DFT results

1. dolomite-type BaSn(BO3)2: HSE06 theoretical E_g (direct) 6.00 eV, theoretical band-gap energy (incl. SOC) 5.72 eV
2. BiCu3Mg2O6 (C2/m): HSE06 theoretical E_g (direct) 1.30 eV, theoretical band-gap energy (incl. SOC) 1.33 eV, crystallographic density D_x 6.00 g/cm³, energy relative to competing phases 89 meV/atom
3. rubidium gallium fluoride RbGaF3 (P4/nmm): HSE06 theoretical E_g (direct) 5.35 eV
4. LiAgSiS3 (P2_1/c): HSE06 theoretical E_g (direct) 3.90 eV
5. silver magnesium tantalum oxide Ag3Mg2TaO6 (C2/m): HSE06 theoretical E_g (direct) 2.93 eV, theoretical band-gap energy (incl. SOC) 2.91 eV
6. strontium magnesium sulfide SrMgS2 (R-3m): HSE06 theoretical E_g (direct) 4.19 eV, theoretical band-gap energy (incl. SOC) 3.56 eV
7. cesium zinc tin selenide Cs2ZnSnSe4 (P2/c): HSE06 theoretical E_g (direct) 2.84 eV
8. cesium sodium vanadium sulfide CsNa2VS4 (I-42m): HSE06 theoretical E_g (direct) 2.45 eV
9. Ba2Si3O8 (P2_1/c): r2SCAN theoretical E_g (direct) 5.18 eV
10. barium zirconium oxide Ba6ZrO8 (Fm-3m): HSE06 theoretical E_g (direct) 4.00 eV, theoretical band-gap energy (incl. SOC) 3.92 eV
11. titanium tungsten oxide Ti4W6O25 (Cmcm): r²SCAN+U theoretical E_g (direct) 0.99 eV
12. BiAl2O3F3 (P31m): HSE06 theoretical E_g (direct) 6.38 eV
13. CdZnSeS (Pca21): HSE06 theoretical E_g (direct) 2.24 eV, theoretical band-gap energy (incl. SOC) 2.16 eV [experimental value: Cd0.5Zn0.5S0.5Se0.5 (wurtzite, P63mc): band gap 2.45 eV (film, 300 K, optical transmission), band gap 2.43 eV (film, 300 K, optical transmission)]
14. LiMgScNb6O11 (P2_1/m): HSE06 theoretical E_g (direct) 1.22 eV
15. barium mercury selenide BaHgSe2 (Pca2_1): r²SCANh theoretical E_g (direct) 3.00 eV, crystallographic density D_x 6.34 g/cm³, energy relative to competing phases 29 meV/atom [experimental value: BaHgSe2 (Pmc21): band gap 1.56 eV (optical diffuse reflectance spectroscopy)]
16. CsNa2P11 (R32): HSE06 theoretical E_g (direct) 2.83 eV, theoretical band-gap energy (incl. SOC) 2.64 eV
17. Ag8In8SbTe7S7At (P1): HSEsol theoretical E_g (direct) 0.80 eV, crystallographic density D_x 5.81 g/cm³, energy relative to competing phases 55 meV/atom
18. Pb3Sn3Se5S (Cm): HSE06 theoretical E_g (direct) 1.10 eV
19. double perovskite La2CuRhO6: HSE06 theoretical E_g (direct) 0.91 eV
20. La3CuO2S3 (Pnma): HSE06 theoretical E_g (direct) 1.83 eV, theoretical band-gap energy (incl. SOC) 1.82 eV
21. LiVO2(OH)2 (P1): HSE06 theoretical E_g (direct) 5.15 eV
22. ThOs4Sb12 (Im-3): HSE06 theoretical E_g (direct) 1.13 eV, theoretical band-gap energy (incl. SOC) 0.67 eV
23. lithium thorium hafnium telluride Li8Th3HfTe12 (C2): r2SCAN theoretical E_g (direct) 1.48 eV
24. potassium gold indium sulfide KAuIn2S4 (P-3m1): HSE06 theoretical E_g (direct) 2.50 eV, theoretical band-gap energy (incl. SOC) 2.36 eV
25. SbAsSe3 (P2_1/c): HSE06+D3 theoretical E_g (direct) 1.60 eV, theoretical band-gap energy (incl. SOC) 1.31 eV, crystallographic density D_x 5.76 g/cm³, energy relative to competing phases 23 meV/atom
26. ScInSiO5 (Pnma): HSE06 theoretical E_g (direct) 4.97 eV, theoretical band-gap energy (incl. SOC) 4.74 eV, crystallographic density D_x 5.24 g/cm³, energy relative to competing phases 121 meV/atom
27. TlOCN (Ima2): HSE06 theoretical E_g (direct) 3.45 eV
28. rubidium copper phosphide Rb2CuP (Cmcm): HSE06 theoretical E_g (direct) 1.87 eV, theoretical band-gap energy (incl. SOC) 1.87 eV
29. Cs2SiTe3 (C2/m): HSE06 theoretical E_g (direct) 1.93 eV, theoretical band-gap energy (incl. SOC) 1.79 eV
30. NASICON NaMo2(PO4)3: HSE06 theoretical E_g (direct) 1.87 eV
31. KB3C2N2 (P-6): r²SCAN+rVV10 theoretical E_g (direct) 2.02 eV
32. magnesium beryllium oxide MgBe3O4 (I-42m): r2SCAN theoretical E_g (direct) 6.70 eV